First-principles data

With PET-OMAD-S (machine-learned potential), we obtain for rubidium aluminum phosphide (RbAlP) [C2/m, no. 12] (+1.6% [010] uniaxial strain) a strain energy per atom of 1.114 meV/atom and an axial stress under uniaxial loading (tensile positive) of 0.925 GPa.
With LAK, we obtain for the La-Rh-Pt-Sn compound La₂RhPt₃Sn₄ [P4̄m2, no. 115] (pressure: 4 GPa) a D(E) averaged from about 0.2 eV below to about 0.2 eV above EF of 0.542 states/eV per atom.
Calculations on silicon diselenide [P3̄m1, no. 164] with TASK yield an average electron effective mass of 0.35 m_e.
Calculations on wolframite-type indium tantalate ((001) biaxial strain, ε = +0.5%) with PBEsol yield an average electron effective mass of 1.01 m_e.
Calculations on gallium indium arsenide (Ga₂InAs₃) [Cmc2₁, no. 36] with r2SCAN yield a harmonic mean of the directional hole effective masses of 0.093 m_e.
With HSE06+D3, we obtain for indium tin iodide (In₂SnI₆) [R3, no. 146] a computed energy gap of 2.32 eV.
Calculations on ordered In₀.₇₅Ga₀.₂₅Te₀.₅S₀.₅ [F222, no. 22] (pressure: 4.5 GPa) with r2SCAN (remark: doubtful: the k-mesh, or the interpolation on it, may be too coarse) yield a change in cell volume of -13.90 %.
With HSE12, we obtain for ordered IrRh₂Al₁.₅Ga₁.₅ [Pmmm, no. 47] a computed energy gap of 0.00 eV.
With BEEF-vdW, we obtain for the W-Nb compound W₉Nb₂ [C2/m, no. 12] a D(E) averaged from about 0.4 eV below to about 0.4 eV above EF of 0.416 states/eV per atom.
Calculations on the V-Fe-Al compound VFe₅Al₄ [P4/mmm, no. 123] with PBEsol yield a ρ of 6.364 g/cc, an average distance from each atom to its closest neighbor of 2.444 Å, a unit-cell edge length a of 2.835 Å, a lattice constant c of 14.22 Å and a mean distance between the vanadium site and the 8 closest atoms of 2.415 Å.
In the lab, F2 (solid) shows a density of 1.9 g/cm³. With HSE06+D3, we obtain for fluorine [I4/m, no. 87] a ρ of 1.794 g/cc and an average distance from each atom to its closest neighbor of 1.390 Å.
With PBEsol, we obtain for the Ti-Mo compound Ti₆Mo₇ [R3̄m, no. 166] a ρ of 7.485 g/cc, an average distance from each atom to its closest neighbor of 2.637 Å, a unit-cell edge length a of 5.149 Å, a lattice constant c of 27.80 Å and an average Mo-site bond length (first coordination sphere) of 2.787 Å.
With HSE06, we obtain for sodium gallate [P6₃/mmc, no. 194] (remark: doubtful: differences from other cells or methods may come from unequal k-meshes, smearings or other settings) a computed smallest valence-to-conduction band gap at the same k-point of 2.824 eV.
Measurements on LuSF (R-3m) find a volume of 18.72 Å³/atom (diffraction). With PBEsol, we obtain for LuSF [R-3m] a mean atomic volume of 17.9 Å³/atom.
Calculations on the Ni-Cu-Al compound NiCu₃Al₃ [R3m, no. 160] with MACE-MPA-0 (machine-learned potential) yield a mean atomic volume of 13.3 Å³/atom.
With HSE06, we obtain for V2Ru3Ir3 [R-3m] (+1.8% shear strain between [0001] and [11-20]) a computed energy gap of 0.00 eV.